| crystal | symmetry | system | lab value | functional | remark | result |
|---|---|---|---|---|---|---|
| ErNiZnSi2 | P4/nmm | - | - | DFT (r2SCAN) | - | density 7.47 g/cm³; energy above competing phases -4 meV/atom; states at Fermi level 0.26 per eV per atom |
| SnTi2CaO6 | Pmc2_1 | - | - | DFT (r2SCAN) | - | calculated least direct gap 1.88 eV |
| HfTa2C2 | Immm | - | - | DFT (r2SCAN) | - | net moment 0.00 μB/atom |
| perovskite TaKO3 | - | temperature: 300 | thermal conductivity = 13.4 W/(m K) (300 K, 3-omega) | DFT (r2SCAN) | - | lattice thermal conductivity along c at 300 K by the Boltzmann equation in r2SCAN 9.56 W/(m K) |
| ThLa2Si6CN10 | Cmm2 | - | - | DFT (r2SCAN) | - | density 5.44 g/cm³; energy above competing phases 24 meV/atom; cohesive energy 6.26 eV/atom |
| NbZrCN | P4/mmm | - | - | DFT (r2SCAN) | - | density 7.46 g/cm³; energy above competing phases 64 meV/atom; cohesive energy 7.35 eV/atom; states at Fermi level 0.36 per eV per atom |
| PbGe5O12(110) surface | P2 | - | - | DFT (r2SCAN) | - | surface energy 1.20 J/m2 |
| AuPdLi2 | P4/mmm | - | - | DFT (r2SCAN) | - | shear modulus 30 GPa; Young's modulus 80 GPa |
| LiCu4B9C12N9I5 | P1 | - | - | hybrid DFT (HSE06) | - | calculated least direct gap 0.93 eV; calculated band gap with spin-orbit coupling 0.93 eV |
| In3LiSe4 | Pm-3m | - | - | isotropic Eliashberg theory in r2SCAN | - | superconducting temperature by isotropic Eliashberg theory 1.3 K |
| Ba3Pd2 | P-3m1 | - | - | DFT (r2SCAN) | - | net moment 0.00 μB/atom |
| Sc2AsSe | R-3m | - | - | r2SCAN+rVV10 | - | net moment 0.00 μB/atom |
| Bi4Cd | P2_1/c | - | - | r2SCAN+rVV10 | with spin-orbit coupling | energy above competing phases 94 meV/atom |
| cuspidine-type Ga2Gd4O9 | - | - | - | DFT (r2SCAN) | - | bulk modulus 117 GPa |
| Tc3W(100) surface | P4_2/mmc | - | - | DFT (r2SCAN) | - | surface energy 2.97 J/m2 |
| TbNiSi2 | Cmcm | - | - | DFT (r2SCAN) | - | density 7.03 g/cm³; energy above competing phases -31 meV/atom; states at Fermi level 0.35 per eV per atom |
| NaCa2 | P-3m1 | - | - | DFT (r2SCAN) | the magnetic order is undecided | largest atomic moment 0.05 μB; magnetisation 0.01 T; size of the spin polarisation at Fermi level 12 %; lead of parallel spins over the best other order 0.0 meV per magnetic atom |
| GeSi3 | Pna2_1 | - | - | DFT (r2SCAN) | - | bulk modulus 91 GPa |
| HfTeS | C2/m | - | - | Boltzmann transport at a constant relaxation time (r2SCAN's bands fitted to HSE06's, with spin-orbit coupling) | - | peak power factor with electrons at 300 K for 10 fs 13.6 μW/(cm K²); peak power factor with electrons at 300 K for 10 fs along the best axis 25.8 μW/(cm K²); peak power factor with holes at 300 K for 10 fs 7.0 μW/(cm K²); peak power factor with holes at 300 K for 10 fs along the best axis 15.0 μW/(cm K²); conductivity mass with 10²⁰ electrons per cm³ at 300 K 0.75 mₑ; Seebeck coefficient with 10²⁰ electrons per cm³ at 300 K from the bands alone -189 μV/K |
| PaOs3B | Pm-3m | (111) surface | - | DFT (r2SCAN) | - | work function 4.74 eV |
| WOCl2 | Immm | - | WOCl2 (monoclinic): density = 5.92 g/cm³ | r2SCAN+U+rVV10 | - | density 5.66 g/cm³; energy above competing phases 74 meV/atom; states at Fermi level 0.10 per eV per atom |
| Cs3LiSi4As4Te4 | R3m | - | - | r2SCAN, of the electrons alone, at long wavelengths | - | birefringence 0.053; refractive index 1.849 |
| IrO2 | Pa-3 | (100) surface | - | DFT (r2SCAN) | - | surface energy 2.14 J/m2 |
| Sc2Si4O11 | C2/c | - | - | DFT (r2SCAN) | - | density 3.22 g/cm³; cohesive energy 6.67 eV/atom |